Within PET-OMat-S (machine-learned potential), Pb substituting for Ga (site 4 of 5) in Ga5AlSb6 (P3m1) (1 in 15) is found to have a substitution energy E_sub of 0.98 eV. Within rev-vdW-DF2, a 2D form of ReAg2Cl6 (R-3, no. 148) (2 layers) is found to have an ionization potential of 6.34 eV. Within PET-OMat-S (machine-learned potential), hexagonal antiperovskite Ba3NSb is found to have a cell volume per atom of 34.6 Å^3/atom. an Ag2CuSn(010) slab (P21/m, no. 11) (4.6 Å film) was studied in PBEsol, where its mean distance to the closest neighbouring atom equals 2.708 Å, its vertical distance between the film's topmost and bottommost nuclei equals 2.445 Å and its shortest nearest-neighbor distance equals 2.613 Å. RuAl2 (I4/mmm, no. 139) was studied in MACE-MPA-0 (machine-learned potential), where its cell volume per atom equals 13.8 Å^3/atom. Within PBE, a Ru2PSb(100) slab (Pmn21, no. 31) (7.9 Å film) is found to have a mean distance to the closest neighbouring atom of 2.405 Å, a vertical distance between the film's topmost and bottommost nuclei of 7.096 Å and a shortest nearest-neighbor distance of 2.240 Å. HfZr2SnO8 (P-42m, no. 111) was studied in LDA (remark: doubtful: it includes the strain energy of another functional's geometry), where its mixing energy relative to HfZr3O8 and HfSn3O8 in the P-42m structure equals -21.22 meV per atom. Within HSE06, Sn4S5Se3 (R3m, no. 160) is found to have a calculated largest spacing between adjacent energy levels near the Fermi level of 1.444 eV and a calculated energy gap between occupied and unoccupied states of 1.444 eV. Experimentally, SnS1.25Se0.75 (alloy, P-3m1) has an optical gap of 1.71 eV (300 K, piezoreflectance). The (10-11) surface of hcp Cu (P63/mmc) (7.9 Å film) was studied in PBEsol, where its γ_surf equals 2.08 J/m². In the lab, Cu (Fm-3m) shows a mean surface energy of 1.6 J/m² (just below melting point, approximate). Within PBE, NaHg2SI (P4/mmm, no. 123) is found to have a ΔEf of -0.44 eV per atom. a trirutile-type magnesium ditantalate(001) slab (9.2 Å film) was studied in PET-MAD-S 1.6 (machine-learned potential), where its γ_surf equals 2.15 J/m². A sheet of α-MoCl3 (C2/m) (1 layer) was studied in rev-vdW-DF2, where its E_vac − E_CBM equals 5.05 eV. Within LDA, a GaAl3AsSb3(11-20) slab (R3m, no. 160) (10.8 Å film) is found to have a calculated bandgap energy of 0.58 eV. In4GaSb4As (Imm2, no. 44) was studied in PBEsol, where its ΔEf equals -0.09 eV per atom. Within PBE, a neutral As-on-Al antisite defect in K4Na2Al2As3P (P1, no. 1) (24-atom cell, from the pure elements) is found to have a formation enthalpy of 1.74 eV. a L12 Au3Cu(111) slab (6.9 Å film) was studied in PW91, where its calculated bandgap energy equals 0.00 eV. When bulk Au3Cu (ordered L1_2, Pm-3m) is measured, the band gap is 0 eV (metallic, no gap). Within LDA, a substitutional Ru impurity at the Fe site (next to 4 Co, 4 Fe and 4 Ni) in Fe6Co3PdNi2 (Cmmm, no. 65) (16.7% Ru) is found to have a density of states within about 0.4 eV of the Fermi energy of 1.207 states/eV per atom, a spin polarization around the Fermi energy of -2.74 %, a net μ_spin per cell of 16.55 μ_B and a largest local magnetic moment (spin contribution) of 2.522 μ_B. A neutral Te vacancy (next to 1 Mo and 2 Re) in MoReS2Te2 (Imm2) (24-atom cell) was studied in PBE, where its density of states within about 0.4 eV of the Fermi energy equals 0.395 states/eV per atom. Within MACE-MPA-0 (machine-learned potential), a neutral Nb-on-Hf antisite in Hf2NbN3 (Immm) (30-atom cell, from the pure elements) is found to have a formation enthalpy of 1.49 eV. Within Stillinger-Weber (force field), CdHgSTe (R3m) is found to have a cell volume per atom of 29.1 Å^3/atom. Mg3Zn4O7 (R3m, no. 160) was studied in PBE, where its cell parameter a equals 3.268 Å and its unit-cell parameter c equals 55.93 Å. A 2D form of Hf2ZrSe3Te3 (Cm, no. 8) (2 layers) was studied in r²SCAN+rVV10, where its vacuum work function equals 5.03 eV. Mg2Si2As3P (C2) was studied in PBEsol (remark: doubtful), where its static dielectric constant κ equals 12.3. Within SCAN, sodium chromium oxide (C2/m, no. 12) is found to have a largest local magnetic moment (spin contribution) of 2.811 μ_B.